BLYP gives Er-211 (BaEr₂CuO₅) a cell volume per atom of 14.3 Å^3/atom. Experimentally, it has a volume of 13.53 Å³/atom (diffraction).
revPBE predicts that half-Heusler TiNiSn (space group F-43m) has a polycrystalline shear modulus G of 65.6 GPa, an orientation-averaged Young's modulus of 166 GPa, an effective isotropic Poisson ratio of 0.266, an elastic stiffness c11 of 210 GPa, an elastic stiffness c12 of 72.4 GPa and an elastic stiffness c13 of 72.4 GPa. In the lab, it shows a shear modulus of 67.5 GPa (half-Heusler, isotropic polycrystal, printed as c44, RUS), a Young's modulus of 171.6 GPa and a Poisson's ratio of 0.271 (half-Heusler, polycrystal, RUS).
hybrid DFT (HSE06) gives ScAlO₃ perovskite a cell volume per atom of 9.2 Å^3/atom. Experiment gives it a volume of 9.30 Å³/atom (293 K, diffraction).
DFT-PBEsol gives o-TbMnO₃ (remark: 4f levels left out) a calculated direct gap Eg^dir of 0.56 eV. Experimentally, TbMnO3 (Pnma) has a smallest direct gap of 1.7 eV (single crystal, 295 K, ellipsometry).
revPBE+D3 predicts that farringtonite Mg3(PO4)2 (space group P21/c) has a cell volume per atom of 12.2 Å^3/atom. When it is measured, the volume is 10.99 Å³/atom (diffraction).
RPBE predicts that TiBr4 (space group Pa-3) (remark: it relaxed far from the starting structure) has a cell length a of 13.503 Å. Experiment gives TiBr4 (Pa-3) a = 11.27 Å (D1_1 (SnI4 type), diffraction).
vdW-DF2 gives brownmillerite-type Ca₂Fe₂O₅ an elastic stiffness c33 of 180 GPa, an elastic stiffness c44 of 56.7 GPa and an elastic stiffness c66 of 54.0 GPa.
PBE+D3, Reuss's bound, as under hydrostatic pressure gives rhombohedral Sb a bulk modulus B of 44 GPa. Experimentally, it has a bulk modulus of 38.2 GPa (rhombohedral).
HSEsol gives defect stannite HgIn₂Te₄ a cell volume per atom of 34.2 Å^3/atom. When HgIn2Te4 (I-4) is measured, the volume is 33.81 Å³/atom (diffraction).
rVV10 gives Fe2P-type Pt2Ge (space group P-62m) a heat of formation of -0.28 eV atom⁻¹.
BEEF-vdW predicts that fluorite-type YH₂ has a heat of formation of -0.66 eV atom⁻¹. When it is measured, the formation enthalpy is -221.8 kJ/mol (cubic, 298 K).
DFT (r2SCAN) gives hexagonal Sc₃In a c of 5.217 Å. Measurements on Sc3In (P63/mmc) find a = 6.42, c = 5.18 Å (X-ray diffraction).
DFT-PBE gives sphalerite (ZnS) an electronic dielectric constant of 5.95. Measurements on ZnS (F-43m) find an electronic permittivity of 5.14 (zincblende).
optB86b-vdW gives B6O (space group R-3m) a cell length a of 5.389 Å and a c of 12.298 Å. As measured, it has a = 5.37, c = 12.31 Å (rhombohedral, hexagonal axes).
PBE0 predicts that NdAlGe (neodymium aluminum germanide) (space group I4₁md) has a heat of formation of -0.82 eV atom⁻¹.
r²SCAN+D3 predicts that Ba2ZnWO6 (space group Fm-3m) has an electronic dielectric constant of 4.57.